Calculated properties

CsRbF2 (space group P4/mmm); PBE (remark: without LO-TO splitting); ω_max(Γ) 160 cm-1
CdHgSTe (space group P3m1), +1.6% biaxial strain in the (0001) plane; PBE (remark: without LO-TO splitting); ω_max(Γ) 239 cm-1
V6SnSb (space group Pm-3); PET-OMat-S (machine-learned potential) (remark: without LO-TO splitting); ω_max(Γ) 256 cm-1
KCaCO3F (space group P-6m2); PBEsol (remark: without LO-TO splitting); ω_max(Γ) 1462 cm-1
Cd2AsCl (space group P3m1); PET-OMat-S (machine-learned potential) (remark: without LO-TO splitting); ω_max(Γ) 202 cm-1
MgO; PBEsol (remark: without LO-TO splitting); ω_max(Γ) 386 cm-1; vs lab value: highest zone-centre phonon = 396 cm⁻¹ (rocksalt, single crystal, 300 K, infrared spectroscopic ellipsometry)
CuPt-ordered Ga2PAs; PBEsol+D3(BJ) (remark: without LO-TO splitting); ω_max(Γ) 366 cm-1
La2ScAlO6 (space group P4/mmm); SevenNet-l3i5 (machine-learned potential) (remark: without LO-TO splitting); ω_max(Γ) 725 cm-1
Ca2CdSnCl8 (space group P4mm); PET-MAD-S 1.6+D3(BJ) (machine-learned potential) (remark: without LO-TO splitting); ω_max(Γ) 326 cm-1
Al3GaAs4 (space group P-43m), -2.25% biaxial strain in the (111) plane; PBEsol (remark: without LO-TO splitting); ω_max(Γ) 388 cm-1
Ga3NPAs (space group P3m1); PET-MAD-S 1.6 (machine-learned potential) (remark: without LO-TO splitting); ω_max(Γ) 587 cm-1
TiTaC2 (space group P4/mmm); PET-OMat-S (machine-learned potential) (remark: without LO-TO splitting); ω_max(Γ) 622 cm-1
TaP (space group P-6m2); PBEsol (remark: without LO-TO splitting); ω_max(Γ) 368 cm-1; vs lab value: TaP (non-centrosymmetric body-centred tetragonal (NbAs type), I41md): highest zone-centre phonon = 410.9 cm⁻¹ (single crystal, 300 K, polarized micro-Raman)
ScInN2 (space group R-3m), +3% uniaxial strain along [0001]; r2SCAN (remark: without LO-TO splitting); ω_max(Γ) 586 cm-1
Hg2NaAlAs2 (space group Ibam); PBE (remark: without LO-TO splitting); ω_max(Γ) 319 cm-1
TaFe6Si6 (space group P6/mmm); PET-OMat-S (machine-learned potential) (remark: not the ground state; without LO-TO splitting); ω_max(Γ) 483 cm-1
AlN, +0.8% uniaxial strain along [0001]; MEAM (force field) (remark: without LO-TO splitting); ω_max(Γ) 800 cm-1; vs lab value: AlN (F-43m): highest zone-centre phonon = 646 cm⁻¹ (film, infrared spectroscopic ellipsometry)
InGaPSb (space group Pmm2), +2.4% biaxial strain in the (100) plane; PBE (remark: without LO-TO splitting); ω_max(Γ) 276 cm-1
ScAlB2N4 (space group R3m); PBEsol (remark: without LO-TO splitting); ω_max(Γ) 1114 cm-1
MoSSe (space group P6_3mc); GFN1-xTB (tight binding) (remark: doubtful: it relaxed to a cell whose proportions differ from the given one's by over 8%; without LO-TO splitting); ω_max(Γ) 365 cm-1; vs lab value: MoSSe (Janus 2H-type monolayer, P3m1): highest zone-centre phonon = 441 cm⁻¹ (monolayer, 298 K, Raman)
KBiHf2S6 (space group P4/mmm); MACE-MPA-0 (machine-learned potential) (remark: without LO-TO splitting); ω_max(Γ) 415 cm-1
gamma-P3N5 (space group Imm2), -2.4% uniaxial strain along [001]; PBEsol (remark: without LO-TO splitting); ω_max(Γ) 1163 cm-1
TiFe (space group Pm-3m); r2SCAN (remark: without LO-TO splitting); ω_max(Γ) 260 cm-1
AuCd (space group Pm-3m), on the lattice of AuZn; PBE (remark: without LO-TO splitting); ω_max(Γ) 179 cm-1